{"formula": "Ag3VO4 (silver orthovanadate)", "sg": "#44", "xc": "PET-OMat-S (machine-learned potential)", "remark": "doubtful: it relaxed to a cell whose proportions differ from the given one's by over 8%", "volume [Å³ per atom]": 15.7, "experiment": "Ag3VO4 (C2/c): volume = 14.55 Å³/atom (153 K, diffraction)"}